- orthorhombic ZrRuSi in Pnma: r2SCAN volume 16 Å³/atom [measured: ZrRuSi (P-62m): volume = 15.78 Å³/atom (diffraction)]
- tetragonal hafnium dioxide (HfO<sub>2</sub>) in P4<sub>2</sub>/nmc: PBEsol elastic constant C33 321.6 GPa, elastic constant C44 24.29 GPa, Poisson's ratio (Hill average) 0.345 [measured: HfO2 (phase not stated): Poisson's ratio = 0.25 (bulk value)]
- hexagonal TaPt<sub>5</sub> in P-62m: r²SCAN-L density of states within about 0.2 eV of the Fermi level 0.710 states/eV per atom
- Ba2IrO4 in I4/mmm, -1% biaxial strain in the (001) plane: rev-vdW-DF2 volume 15 Å³/atom
- rhombohedral ordered Hg<sub>0.8</sub>Zn<sub>0.2</sub>Se<sub>0.4</sub>Te<sub>0.6</sub> in R3m: SevenNet-0 (machine-learned potential) bulk modulus 36 GPa
- BaSrCa4P2Sb2 in I4mm: PBEsol+D3(BJ) theoretical smallest direct gap 1.452 eV
- trigonal CsTlHg<sub>2</sub>Sb<sub>2</sub> in P-3m1: r2SCAN (remark: without LO-TO splitting) highest zone-center phonon 128 cm-1
- tetragonal CuIn<sub>2</sub>S<sub>4</sub> in I-4: r2SCAN (remark: doubtful: it includes the strain energy of another functional's geometry) formation energy -0.5 eV/atom
- Fe7Ga in I4/mmm: MACE-MPA-0 (machine-learned potential) volume 12 Å³/atom
- trigonal ordered Ba<sub>1.5</sub>Ca<sub>0.5</sub>HfO<sub>4</sub> in P-3m1: HSE06 volume 18 Å³/atom
- C3H12TlN in R3m, at 3 GPa: evGW@r²SCAN theoretical smallest direct gap 7.706 eV
- rhombohedral In<sub>2</sub>BiS in R-3m: r2SCAN (remark: doubtful) mean Fermi velocity 8.320 10⁵ m/s
- orthorhombic Ru<sub>3</sub>Rh<sub>3</sub>Al<sub>2</sub> in Pmmm: PBEsol formation energy -0.2 eV/atom
- orthorhombic ordered CdS<sub>0.25</sub>Se<sub>0.75</sub> in Pmm2: HSE06 theoretical band gap 1.6 eV
- PbMgF4 in Cmcm: MS-B86bl electron effective mass 0.75 m_e
- orthorhombic Li<sub>2</sub>NaTaSe<sub>2</sub>S<sub>2</sub> in Fmm2: evGW@r²SCAN theoretical band gap 4.6 eV
- MgY2Ag in Fm-3m: RPA@r²SCAN formation energy -0.2 eV/atom
- rhombohedral BaAl<sub>2</sub>ZrO<sub>6</sub> in R32, at 12 GPa: r2SCAN volume 10 Å³/atom
- orthorhombic AuCuZn<sub>2</sub> in Pmmn, (001) in-plane biaxial strain of -1.6%: PBEsol density of states within about 0.2 eV of the Fermi level 0.294 states/eV per atom, energy relative to the unstrained cell 1.785 meV/atom, mean in-plane stress, positive in tension -1.005 GPa
- tetragonal Au<sub>5</sub>In<sub>2</sub>Sn in I4/mmm: PBEsol formation energy -0.1 eV/atom
- monoclinic W<sub>2</sub>Co<sub>2</sub>NiRh in C2, ε<sub>biax</sub> = +1.6% in the (001) plane, all other strains zero: r2SCAN (remark: doubtful) energy relative to the unstrained cell 13.22 meV/atom
- monoclinic ordered ZnS<sub>0.5</sub>Se<sub>0.5</sub> in Cm, uniaxial strain ε = +1% along [100]: LDA electron effective mass 0.13 m_e
- RbNa2P in R3m: PBEsol density of states within about 0.2 eV of the Fermi level 0.202 states/eV per atom, mean Fermi velocity 1.274 10⁵ m/s, shear modulus (Hill average) 9.10 GPa, Young's modulus (Hill average) 22.89 GPa, elastic constant C11 44.53 GPa, elastic constant C12 13.52 GPa
- orthorhombic niobia (Nb<sub>2</sub>O<sub>5</sub>) in Pmma, (001) in-plane biaxial strain of +2%: PBEsol volume 13 Å³/atom [measured: unstrained Nb2O5 (C2/c): volume = 11.91 Å³/atom (diffraction)]
- monoclinic Zr<sub>2</sub>Ta<sub>2</sub>NbNi in C2/m: PBEsol (remark: doubtful: the average over energy may be far from the value at the Fermi level itself, and can even change the other way) density of states within about 0.2 eV of the Fermi level 0.974 states/eV per atom
- Na4IrS4 in C2/m: HSE06 (remark: not the ground state) theoretical band gap 0.0 eV
- CdZnTe2 in P-4m2, +3% uniaxial strain along [110]: r2SCAN onset of strong absorption (10 per μm) 2.557 eV, reflectance at 589 nm 27.52 %, refractive index at 589 nm 3.189, extinction coefficient at 589 nm 0.225, refractive index at 193 nm 1.573, extinction coefficient at 193 nm 2.386
- VNi5As in P4/mmm: PBEsol magnetic moment 0.1 μB/atom
- hexagonal cadmium(II) sulfide: mBEEF hole mass (harmonic mean over directions) 0.480 m_e [measured: hole mass = 0.8 m_e (density-of-states)]
- monoclinic C<sub>3</sub>HClTe<sub>3</sub> in P2<sub>1</sub>/c, at 4 GPa: r²SCAN+D3(BJ) lattice constant a 3.952 Å, lattice constant b 11.02 Å, lattice constant c 14.18 Å, density 4.898 g/cm³, mean distance to the nearest neighbour 1.673 Å
- triclinic C<sub>14</sub>H<sub>14</sub>N<sub>4</sub>O<sub>6</sub> in P-1, at 0.5 GPa: HSE06+D3 theoretical band gap 3.6 eV
- hexagonal Sc<sub>3</sub>Ga in P6<sub>3</sub>/mmc: PBEsol volume 20 Å³/atom